Task: estimate the HSE06 result for Ba2AuO2F (R-3m, No. 166).
Answer: bulk modulus B0 46 GPa

Q: What does HSE06 give for a neutral H interstitial in In7P5Sb2 (P1) (28-atom cell, from the pure elements) (remark: doubtful: it includes the strain energy of another functional's geometry)?
A: The formation enthalpy is 1.68 eV.

Task: estimate the PBEsol result for Co3Ni2Cu2 (R3m, No. 160).
Answer: D(E) averaged from about 0.4 eV below to about 0.4 eV above EF 0.981 states/eV per atom, spin polarization P close to the Fermi level -58.43 % and maximum local spin moment 1.659 Bohr magnetons

Task: estimate the PBEsol result for a (001)-oriented Ta2NbO6 surface (P42/mnm, No. 136) (13.0 Å thick).
Answer: calculated energy gap 0.00 eV

Q: What does SevenNet-l3i5 (machine-learned potential) give for La2Cu2O5 (Pbam, No. 55)?
A: The volume is 12.6 A^3/atom.
Experimentally, La2Cu2O5 (Pbam) has a volume of 12.52 Å³/atom (296 K, diffraction).

Q: What does SevenNet-0+D3(BJ) (machine-learned potential) give for P_S (site 3 of 3) in ZrSn2S3Se3 (P3m1, No. 156) (1-in-12 replacement)?
A: The ΔE_sub is 1.08 eV.

Task: estimate the SG4 result for Sc6In2O (Fm-3m, No. 225).
Answer: D(E) averaged from about 0.2 eV below to about 0.2 eV above EF 1.080 states/eV per atom

Task: estimate the r2SCAN result for a (001)-oriented film of CrRh2 (ca. 11 Å thick, outermost chromium exchanged for vanadium).
Answer: WF 5.00 eV

Q: What does optB88-vdW give for As substituting for Al in TaCo2Al (Fm-3m) (1 in 8) (remark: doubtful: it includes the strain energy of another functional's geometry)?
A: The ΔE_sub is 1.82 eV.

Q: What does PBEsol give for TiFe3C (Pm-3m)?
A: The D(E) averaged from about 0.4 eV below to about 0.4 eV above EF is 0.654 states/eV per atom.

Q: What does r2SCAN give for Ge11Si (P-4m2)?
A: The length of lattice vector a is 4.002 Å and the lattice parameter c is 16.91 Å.

Q: What does optB88-vdW give for As_S (site 1 of 7) in ordered TaSnS3.5Se0.5 (P3m1, No. 156) (1-in-28 replacement)?
A: The D(E) averaged from about 0.4 eV below to about 0.4 eV above EF is 0.336 states/eV per atom.

Q: What does PBEsol give for SrMgP2O7 (strontium magnesium pyrophosphate) (C2, No. 5)?
A: The calculated energy gap is 5.07 eV.

Task: estimate the r2SCAN result for AgZn4 (I4/m, No. 87).
Answer: volume 14.7 A^3/atom

Q: What does PBEsol give for Mn3Si4 (I4/mmm, No. 139) (remark: without LO-TO splitting)?
A: The highest Γ-point phonon frequency is 481 cm^-1.

Q: What does HSE12 give for a 2D sheet of InNbO3 (R-3, No. 148) (4-layer)?
A: The calculated minimum vertical band gap is 1.903 eV.